Calculated properties

| Formula | Space group | System | Method | Remark | Result | experiment |
|---|---|---|---|---|---|---|
| La4SeS3Cl4 | Pm, no. 6 | - | HSE06 | - | bulk modulus K 61 GPa | - |
| MgSO4 | Pmn21, no. 31 | - | HSE06 | - | cell parameter a 5.924 Å; unit cell dimension b 4.723 Å; c-axis lattice parameter 4.645 Å; mass density 3.076 g/cm3; mean nearest-neighbour distance 1.568 Å | MgSO4 (orthorhombic): density 2.908 g/cm³ (calculated from unit cell, X-ray) |
| Sr2TeI2 | P-3m1 | - | LDA | - | lowest optical phonon frequency at Γ (imaginary shown as negative) 47.23 cm-1 | - |
| NiNbGe | I4/mmm, no. 139 | - | SOGGA | - | electronic density of states near the Fermi level (within about 0.2 eV) 0.688 states/eV per atom; energy relative to the P4/nmm phase -1.54 meV per atom | - |
| HgZnSTe | I212121 | - | Stillinger-Weber (force field) | - | mean atomic volume 26.5 Å3/atom | - |
| AuAlS2 | P3m1 | on the lattice of AgAlS2 | HSE06 | - | calculated band gap 2.14 eV | - |
| Ca4AsPF2 | Pmm2, no. 25 | - | HSE06 | - | calculated band gap 1.71 eV | - |
| Hf2YN3 | P-3m1, no. 164 | - | r2SCAN | - | c-axis resistivity–mean free path product 11.18 10⁻¹⁶ Ω m² | - |
| MoSi2-type AlAu2 | - | +1% biaxial strain parallel to (001), zero out-of-plane strain | r2SCAN | - | electronic density of states near the Fermi level (within about 0.2 eV) 0.232 states/eV per atom; Fermi velocity averaged over the Fermi surface 12.16 10⁵ m/s; strain energy 3.045 meV per atom; avg. in-plane stress (+ = tension) 2.837 GPa | - |
| SnPbScI7 | Cm | - | HSEsol | - | calculated band gap 2.49 eV | - |
| Ca2BaAs2 | P-3m1, no. 164 | - | r2SCAN | - | mass density 3.694 g/cm3; mean nearest-neighbour distance 3.052 Å; cell parameter a 4.881 Å; c-axis lattice parameter 8.003 Å; average As-site bond length (4 nearest neighbors) 2.970 Å | - |
| CuKCs2F6 double perovskite | - | - | r²SCAN+rVV10 | - | mean atomic volume 17.5 Å3/atom | - |
| Sr4As2ClBr | P2/m, no. 10 | - | SevenNet-l3i5 (machine-learned potential) | without LO-TO splitting | highest optical phonon frequency at Γ 156 cm-1 | - |
| hexagonal diamond Si | P63/mmc, no. 194 | - | spline MEAM (force field) | - | mean atomic volume 20.0 Å3/atom | Si (Fd-3m): volume 20.02 Å³/atom (diffraction) |
| Au4AgBa2As3 | P-4m2, no. 115 | - | r2SCAN | - | lowest optical phonon frequency at Γ (imaginary shown as negative) -25.39 cm-1 | - |
| VNbB8 | C2/m, no. 12 | pressurized to 12 GPa | CHGNet 0.3.0 (machine-learned potential) | - | lowest optical phonon frequency at Γ (imaginary shown as negative) 126.7 cm-1 | - |
| PbHgCuAgSe4 | I-4, no. 82 | - | optB86b-vdW | - | calculated band gap 0.00 eV | - |
| Al2PtHf6 | P-62m, no. 189 | - | r2SCAN | - | cell parameter a 7.917 Å; c-axis lattice parameter 3.338 Å; mass density 12.10 g/cm3; mean nearest-neighbour distance 2.830 Å; shortest Hf–neighbor distance in the first coordination shell 2.694 Å; maximum first-shell bond length around hafnium 3.338 Å | a = 7.905, c = 3.344 Å (polycrystal, X-ray powder diffraction) |
| CaIrRuSn2 | I-4m2 | - | PET-OMAD-S (machine-learned potential) | without LO-TO splitting | highest optical phonon frequency at Γ 243 cm-1 | - |
| stannite CdCu2GeSe4 | - | - | PET-OMAD-S (machine-learned potential) | - | heat of formation -0.32 eV atom⁻¹ | - |
| Mg3BN3 | P63/m | - | PBEsol | - | calculated band gap 2.03 eV | - |
| ZnCd4S3Se2 | R3m, no. 160 | - | PBEsol | - | heat of formation -0.63 eV atom⁻¹ | - |
| SrTeF6 | Fm-3m | - | r2SCAN | - | average electron effective mass 1.16 m_e | - |
| PtCaN | P42/mmc, no. 131 | - | optB86b-vdW | - | heat of formation -0.83 eV atom⁻¹ | - |
| CaBa | Cmmm, no. 65 | lattice fixed to that of BaSr | PBEsol | - | lowest optical phonon frequency at Γ (imaginary shown as negative) 34.64 cm-1; λe-ph 0.321; mean free path of electrons at 300 K 6.551 nm | - |
| HgBa4 | I4/m, no. 87 | - | HSE06 | - | mean atomic volume 53.6 Å3/atom | - |
| B2PSb | R3m | - | r2SCAN | - | lowest optical phonon frequency at Γ (imaginary shown as negative) 86.87 cm-1 | - |
| Al2InScN4 | C2/m, no. 12 | -0.8% (100) biaxial strain | r2SCAN | - | cell parameter a 10.24 Å; unit cell dimension b 3.039 Å; c-axis lattice parameter 5.218 Å; mass density 5.598 g/cm3; mean nearest-neighbour distance 2.101 Å; shortest In–neighbor distance in the first coordination shell 2.248 Å | - |
| GaLa2Te | Cmcm, no. 63 | - | PET-MAD-S 1.6 (machine-learned potential) | without LO-TO splitting | highest optical phonon frequency at Γ 139 cm-1 | - |
| AlAuTi | F-43m, no. 216 | lattice fixed to that of HfAuAl | DD-r²SCANH | - | calculated band gap 0.88 eV | - |
| B3P2Sb | P-4m2, no. 115 | - | r2SCAN | - | heat of formation -0.09 eV atom⁻¹ | - |
| Mo2AlInO8 | P-3m1, no. 164 | +1% (0001) biaxial strain | r2SCAN | - | cell parameter a 5.629 Å; c-axis lattice parameter 7.136 Å; mass density 3.915 g/cm3; mean nearest-neighbour distance 1.866 Å; shortest O–neighbor distance in the first coordination shell 1.720 Å; maximum first-shell bond length around oxygen 1.899 Å | - |